ThB6 (Pm-3m): calculated and measured properties

Density. Calculations give 7.11 g/cm³ with DFT-PBE and 7.11 g/cm³ with DFT (r2SCAN). Experiment gives 6.99 g/cm³ (cubic) and 7.1 g/cm³ (given as specific gravity).

Volume. Calculations give 9.822 Å³/atom with r²SCAN+D4, 9.874 Å³/atom with MACE-MPA-0 (machine-learned potential), 9.74 Å³/atom with DFT-PBEsol, 9.91 Å³/atom with DFT (r2SCAN), 9.915 Å³/atom with SevenNet-0 (machine-learned potential), 9.91 Å³/atom with DFT-PBE and 9.903 Å³/atom with r²SCAN+SOC. In the lab it is 9.80 Å³/atom (diffraction) and 9.94 Å³/atom (diffraction).

Superconducting temperature. Calculations give 0 K with anisotropic Eliashberg theory in PBEsol, 0.1 K with anisotropic Eliashberg theory in r²SCAN, 0 K with isotropic Eliashberg theory in PBEsol and 0.1 K with isotropic Eliashberg theory in r²SCAN. Measurements give 0.74 K (CaB6 type).